DFT results

## Y$_2$WO$_6$ (yttrium oxytungstate) in No. 136, strontium dopant on an yttrium site, 1 in every 8 substituted
MS2 results
remark: doubtful: the k-mesh, or the interpolation on it, may be too coarse
net spin magnetization integrated over the cell: 0.930 Bohr magnetons
largest local spin magnetic moment μ$_{spin}$: 0.072 Bohr magnetons

## 2H-tin disulfide in No. 164, nickel dopant on a tin site, 1 in every 9 substituted
hybrid DFT (HSE06) results
calculated largest gap near E$_F$: 1.660 eV
calculated HOMO-LUMO gap: 1.660 eV
expt.: undoped SnS2 (P-3m1): band gap 2.28 eV (single crystal, XPS and inverse photoemission)